Simulation summary

Formula; Space group; Case; Functional; Volume per atom [Å^3/atom]; measured
rhombohedral TeO3; R-3c, no. 167; -3% biaxial strain in the (0001) plane; PET-MAD-S 1.6+D3(BJ) (machine-learned potential); 10.9; unstrained TeO3 (R-3c): volume = 11.27 Å³/atom (diffraction)
orthorhombic AuNi5; Cmmm, no. 65; -; EAM (force field); 11.8; -
trigonal In2Se; P-3m1, no. 164; -; DFT-PBEsol; 26.5; -
Ta5Mo2; I4/mmm; -; DFT-HSE06; 17.2; -